First-principles data

With TASK, we obtain for monoclinic Li2LaRhO4 (space group P2/m) (remark: doubtful) a CBM effective mass of 2.51 m0.
With rev-vdW-DF2, we obtain for hexagonal BaZnBO3F (space group P-6) ((11-20) biaxial strain, ε = +1%) a calculated E_g of 3.56 eV. In experiments on unstrained BaZnBO3F (P-6), the optical gap is 5.56 eV (UV cut-off).
Calculations on Ge3Si2 (space group I41/amd) with HSE06 yield a calculated direct gap E_g,dir of 0.936 eV.
With LDA, we obtain for orthorhombic AgAl7 (space group Fmmm) an average volume per atom of 15.9 Å^3/atom.
With SCAN, we obtain for Ni2CuSi (space group I4/mmm) a N(E) within ~0.2 eV of E_F of 0.496 states/eV per atom and a mean magnitude of the group velocity on the Fermi surface of 5.322 10⁵ m/s.
With r2SCAN, we obtain for trigonal Ti3Pt3Pb2Si (space group P3m1) (remark: without LO-TO splitting) a highest optical phonon frequency at Γ of 326 cm-1.
With HISS+SOC, we obtain for tetragonal ordered ScTa0.5Nb0.5Ge (space group P-4m2) an average volume per atom of 18.8 Å^3/atom.
Calculations on Ca2AgAu (space group Amm2) with PET-OMAD-S (machine-learned potential) yield a lowest optical-branch frequency at the BZ center (negative for an imaginary mode) of 73.97 cm-1.
With r2SCAN, we obtain for orthorhombic ZrSi2CGe2 (space group Imm2) ((100) biaxial strain, ε = -1.5%) a cell length a of 3.256 Å, a lattice constant b of 3.825 Å, a lattice parameter c of 17.86 Å, a density of 4.550 g/cm3, an average distance from each atom to its closest neighbor of 2.170 Å and a d_min(Ge–first shell) of 2.353 Å.
Calculations on Sc2AsS (space group P63/mmc) with LDA yield a N(E) within ~0.2 eV of E_F of 0.466 states/eV per atom.
Calculations on orthorhombic MnFeB2 (space group Amm2) ((001) biaxial strain, ε = +1.5%) with AM05 yield a net spin moment of 0.76 μB per atom. When unstrained MnFeB2 (alloy, Pnma) is measured, the saturation moment per atom is 0.6816 μB (magnetometry).
With r²SCAN+rVV10, we obtain for NbIrCo2 (space group P4/mmm) (+0.8% biaxial strain in the (110) plane) an average volume per atom of 13.0 Å^3/atom.